Simulation summary

DFT-PBEsol gives GaAl$_3$B$_2$N$_6$ (space group P3m1) a formation energy of -1.01 eV/atom. hybrid DFT (HSE06) predicts that CdZn$_2$Te$_3$ (space group P3m1) has a formation energy of -0.59 eV/atom. HISS gives Li$_{14}$Mn$_2$O$_9$ (space group P$\bar{3}$) (+3% isotropic strain within the (0001) plane) a calculated energy gap of 4.71 eV. PBEsol+DMFT gives HfFe$_2$In (space group P4/mmm) (fixed TiFe$_2$In cell) a largest screened d-shell local moment in the paramagnetic phase of 0.516 Bohr magnetons, a maximum equal-time d-shell moment of 1.735 Bohr magnetons and a quasiparticle mass enhancement of 1.735. PET-OMat-S (machine-learned potential) gives Zr$_8$Ru$_3$Pd (space group P4/mmm) a VRH shear modulus G of 53.28 GPa, a modulus of elasticity (Hill average) of 140.4 GPa, a C11 of 235.7 GPa, a C12 of 78.27 GPa, a C13 of 92.05 GPa and a C33 of 168.3 GPa. PET-MAD-S 1.6 (machine-learned potential) predicts that In$_5$N$_2$As$_2$Sb (space group R3m) (-1% [0001] uniaxial strain) has an average volume per atom of 23.8 A^3/atom. Measurements on ScSb (Fm-3m) find a bulk modulus of 58 GPa (powder, synchrotron X-ray diffraction under pressure). HISS gives NaCl-type scandium monoantimonide a bulk modulus of 73 GPa. hybrid DFT (HSE06) predicts that Ti$_4$N$_5$ (space group C2/m) has an average volume per atom of 10.2 A^3/atom. vdW-DF2 gives Cs$_2$TlRhCl$_6$ (space group Fm$\bar{3}$m) an average volume per atom of 31.9 A^3/atom. DFT-PBEsol gives ZrRu$_3$N$_4$ (space group Cmmm) (pressure: 12 GPa) an average volume per atom of 9.7 A^3/atom. hybrid DFT (HSE06) predicts that SrMg$_2$NiF$_8$ (space group P2/m) (120° spin-spiral state) has a magnetization M of 0.00 μ_B/atom. DFT (r2SCAN) gives BeSnPSb (space group Cc) (on the lattice of BeSnPAs) a mean NN distance of 2.252 Å and a mean distance d$_{avg}$ of the 2 nearest atoms from the Sb site of 2.362 Å. DFT-PBEsol gives ZrMo3 (space group Immm) an average volume per atom of 16.5 A^3/atom. DFT (LDA) gives MgLaNi$_2$Ga$_2$ (space group P$\bar{3}$m1) (+2.4% isotropic strain within the (0001) plane) a calculated energy gap of 0.00 eV. rVV10 gives CS$_2$ (carbon bisulfide) (space group Pbcn) a direction-averaged hole mass m$_h$ (harmonic mean) of 1.001 m₀. DFT (r2SCAN) predicts that MgSc$_2$SiN$_4$ (space group I$\bar{4}$2m) (fixed MgGa$_2$SiN$_4$ cell) has a CBM effective mass of 0.70 m₀.